DFT results

| Crystal | Symmetry | measured | Method | Atomic volume [A^3/atom] |
|---|---|---|---|---|
| Na<sub>3</sub>Co<sub>2</sub>O<sub>5</sub> (sodium cobalt oxide) | P-1, No. 2 | - | r2SCAN+U | 9.8 |
| Mn<sub>4</sub>SSi<sub>3</sub> | R3, No. 146 | - | DFT (PBE) | 11.5 |
| LiLaTi2O6 | R3 | - | DFT (r2SCAN) | 11.4 |
| ZnSO4·H2O | C2/c | volume = 9.83 Å³/atom (diffraction) | DFT (PBE) | 10.4 |
| Li<sub>3</sub>MnAs<sub>2</sub> (lithium manganese arsenide) | Ibam, No. 72 | - | DFT (PBE) | 17.8 |
| intermetallic IrAu<sub>3</sub>Be<sub>2</sub> | P4/mmm, No. 123 | - | DFT (r2SCAN) | 13.7 |
| LaIrH<sub>6</sub> (lanthanum iridium hydride) | R-3m, No. 166 | - | DFT (r2SCAN) | 9.4 |
| Ga<sub>2</sub>HfF<sub>6</sub> (gallium hafnium fluoride) | R-3, No. 148 | - | r2SCAN+rVV10 | 16.5 |